DFT results

When Nb<sub>6</sub>Ni<sub>7</sub> (R-3m) is calculated with r2SCAN (remark: the magnetic order is undecided), the site magnetic moment (max.) is 0.52 μ_B, the saturation magnetic polarisation J<sub>s</sub> is 0.00 T, the unsigned degree of spin polarisation at E<sub>F</sub> is 0.00 % and the energy of the lowest non-ferromagnetic order relative to the ferromagnetic state is -2 meV per magnetic atom.
We ran r2SCAN on the Zr<sub>2</sub>NiGe (100) surface (P2<sub>1</sub>/m) and found that its E<sub>ads</sub>(H) from r2SCAN is -0.86 eV.
We ran r2SCAN+rVV10 on AlSiCN (P3m1) and found that its theoretical density is 3.25 g cm⁻³, its E<sub>compound</sub> − E<sub>competing</sub> phases is 39 meV/atom and its cohesive energy is 6.23 eV/atom.
We ran HSE06 on ordered InSb<sub>0.25</sub>As<sub>0.75</sub> (P-43m) and found that its calculated lowest direct bandgap is 0.21 eV and its calculated E<sub>g</sub> (with SOC) is 0.00 eV.
When YAlO3 (P63cm) is calculated with an estimate of Ce³⁺'s light (PBEsol ΔSCF and a learned potential's force constants, scaled to measurement), the estimated Ce³⁺ 5d–4f photoluminescence (PL) energy is 2.85 eV.
When Ru<sub>7</sub>B<sub>3</sub> (P6<sub>3</sub>mc) is calculated with r2SCAN, the net magnetization is 0.0 Bohr magnetons per atom.
When La<sub>3</sub>CuGe<sub>3</sub> (Imm2) is calculated with r2SCAN, the site magnetic moment (max.) is 0.20 μ_B, the saturation magnetic polarisation J<sub>s</sub> is 0.00 T, the unsigned degree of spin polarisation at E<sub>F</sub> is 0.00 % and the energy of the lowest non-ferromagnetic order relative to the ferromagnetic state is -4 meV per magnetic atom.
When Hf5Ge3N (P63/mcm) (no spin) is calculated with r2SCAN, the mean atomic volume is 17 Å³ per atom.
When the Ruddlesden-Popper Ba<sub>2</sub>ZrO<sub>4</sub> (001) surface (sites: 1) is calculated with the study of adsorption in the RPA (on RPBE's orbitals and r2SCAN's structures), the adsorption energy ΔE<sub>ads</sub> of F at the random-phase approximation (RPA) level is 0.80 eV.
When SrTcP (P4/nmm) is calculated with r2SCAN+rVV10, the mean atomic volume is 24 Å³ per atom.
When ZnAlON (P3m1) is calculated with r2SCAN, the theoretical density is 4.63 g cm⁻³, the E<sub>compound</sub> − E<sub>competing</sub> phases is 6 meV/atom and the cohesive energy is 4.86 eV/atom.
When an isolated In impurity in Mo<sub>5</sub>C<sub>2</sub> (C2/c) is calculated with r2SCAN, the In solution enthalpy is 1.50 eV, the solution energy of In referenced to its chemical potential at saturation is 1.57 eV and the In-induced volume change per dopant atom is 5.2 Å³.